Compound	Space group	Case	Method	Result	experiment
monoclinic CsRbAuP	P21/m, no. 11	Se on the P site (Se(P)), 1/8 substitution	r2SCAN	lattice parameter along the a axis 6.393 Å; b 6.441 Å; c lattice constant 6.795 Å; ⟨d_NN⟩ (dopant site, 2-fold coordination) 2.692 Å; relative change in volume per atom -0.444 %	-
orthorhombic Rb2CuTaS4	Fddd, no. 70	-	r2SCAN	lattice parameter along the a axis 5.576 Å; b 13.64 Å; c lattice constant 24.05 Å; volumetric mass density 3.950 g/cm³; mean nearest-neighbor separation 2.590 Å; minimum nearest-neighbour distance 2.284 Å	a = 5.598, b = 13.512, c = 23.854 Å (diffraction, on the paper's own axes)